First-principles data

ordered Sn₀.₅Si₀.₅O₂ (Pc, no. 7), +2% biaxial strain in the (001) plane by MACE-MPA-0 (machine-learned potential) => atomic volume 16.8 Å^3/atom
ordered Cd₂Sb₃I₀.₅Cl₀.₅ (C2, no. 5) by GGA-PBE => atomic volume 34.6 Å^3/atom
Ni₄B₃ (Pnma, no. 62), -3% biaxial strain in the (001) plane by PET-MAD-S 1.6 (machine-learned potential) => atomic volume 8.0 Å^3/atom; vs measured: unstrained Ni4B3 (Pnma): volume 8.36 Å³/atom (diffraction)
SmPtGa3 (I-4m2) by GGA-PBE => atomic volume 19.7 Å^3/atom
Ge₂Al₂Te₅ (P-3m1, no. 164) by rev-vdW-DF2 => atomic volume 27.2 Å^3/atom
MgZn₂O₃ (Cmc2₁, no. 36), Cmc21 order with 56% unlike pairs by SevenNet-l3i5+D3(BJ) (machine-learned potential) => atomic volume 12.1 Å^3/atom
MgZn3O4 (P3m1), -2.4% biaxial strain in the (0001) plane by GGA-PBE => atomic volume 12.0 Å^3/atom
ordered Sn₁.₅Ge₁.₅N₄ (R3, no. 146) by GGA-PBEsol => atomic volume 13.0 Å^3/atom
HfWMo₂N₄ (P2/m, no. 10), at 6 GPa by GGA-PBE => atomic volume 10.4 Å^3/atom
Ba₂SnTiO₆ (P4/mmm, no. 123) by SevenNet-0 (machine-learned potential) => atomic volume 13.9 Å^3/atom
ordered Mg₁.₅Zn₁.₅Ga₂N₄ (C2, no. 5) by PET-OMat-S (machine-learned potential) => atomic volume 12.2 Å^3/atom
NiAgAl3 (P3m1) by GGA-PBE => atomic volume 15.9 Å^3/atom
body-centered cubic Nb by GGA-PBE => atomic volume 18.1 Å^3/atom; vs measured: volume 18.56 Å³/atom (diffraction)
CsPb₂Cl₅ (I4/mcm, no. 140), at 3 GPa by GGA-PBEsol => atomic volume 26.0 Å^3/atom; vs measured: CsPb2Cl5 (I4/mcm) at ambient pressure: volume 30.19 Å³/atom (223 K, diffraction)
HfMoP2 (Imm2), -0.8% uniaxial strain along [001] by GGA-PBE => atomic volume 16.1 Å^3/atom
YScGaN₃ (P3m1, no. 156), +2% uniaxial strain along [11-20] by PET-MAD-S 1.6 (machine-learned potential) => atomic volume 11.8 Å^3/atom
Ru3Pt (Pm-3m) by PET-OMAD-S (machine-learned potential) => atomic volume 13.7 Å^3/atom
GeCSi₆ (R3, no. 146), -1% biaxial strain in the (0001) plane by GGA-PBE => atomic volume 15.9 Å^3/atom
ordered Si₀.₅Ge₀.₅ (P3m1, no. 156), +2% biaxial strain in the (10-10) plane by GGA-PBE => atomic volume 22.8 Å^3/atom
HfSi (P6₃/mmc, no. 194), started as NiAs type by PET-MAD-S 1.6 (machine-learned potential) (remark: doubtful: it relaxed to a cell whose proportions differ from the given one's by over 8%) => atomic volume 19.4 Å^3/atom; vs measured: HfSi (Pnma): volume 16.97 Å³/atom (diffraction)
Pd₈In₃Sn (P-6m2, no. 187), at 12 GPa by r²SCAN => atomic volume 15.7 Å^3/atom
zinc-blende GaP (F-43m, no. 216), -1.2% biaxial strain in the (001) plane by GFN1-xTB (tight binding) => atomic volume 22.2 Å^3/atom; vs measured: unstrained GaP (F-43m): volume 20.24 Å³/atom (diffraction)
PCoO₃ (P4mm, no. 99), at 5 GPa by GGA-PBEsol => atomic volume 9.6 Å^3/atom
Na5InGe2 (P21/m), +0.8% uniaxial strain along [100] by MACE-MPA-0 (machine-learned potential) => atomic volume 28.5 Å^3/atom